DFT results

Al3B3Sb4As2 (P3m1) (ε_biax = -0.8% in the (0001) plane) was studied in r2SCAN meta-GGA, where its average volume per atom equals 22 A^3/atom.
Within DFT (PBEsol), SrLaAgSTe2 (Cmcm) is found to have an average volume per atom of 28 A^3/atom.
SiS (Cmc21) was studied in r2SCAN+D3(BJ), where its average volume per atom equals 22 A^3/atom.
Al4Zr2C5 (R-3m) (uniaxial strain ∥ [1-100]: +1.5%) was studied in SevenNet-0 (machine-learned potential), where its average volume per atom equals 12 A^3/atom. When unstrained Al4Zr2C5 (R3m) is measured, the volume is 11.86 Å³/atom (diffraction).
CoNiCuAl2 (P3m1) (at p = 6 GPa) was studied in EAM (force field), where its average volume per atom equals 14 A^3/atom.
4H-Ge (uniaxial strain ∥ [0001]: +3%) was studied in DFT-LDA, where its average volume per atom equals 23 A^3/atom. Measurements on unstrained Ge (Fd-3m) find a volume of 22.63 Å³/atom (diffraction).
SrGa6 (P4/mmm) was studied in rMS-RPBEl, where its average volume per atom equals 21 A^3/atom.
MnNi5 (P-62m) (-1.5% biaxial strain in the (0001) plane) was studied in r2SCAN meta-GGA (remark: doubtful), where its average volume per atom equals 11 A^3/atom.
Ru5NiSi6 (C2/m) (uniaxial strain ∥ [010]: +1%) was studied in r2SCAN meta-GGA, where its average volume per atom equals 12 A^3/atom.
Pd7Al3 (C2/m) (ε_biax = -0.8% in the (010) plane) was studied in r2SCAN meta-GGA, where its average volume per atom equals 14 A^3/atom.
Within r2SCAN meta-GGA, Hf6PtAl2 (P-62m) (uniaxial strain ∥ [1-100]: +1.6%) is found to have an average volume per atom of 20 A^3/atom.
Within MEAM (force field), Mn3Ni (I4/mmm) is found to have an average volume per atom of 12 A^3/atom.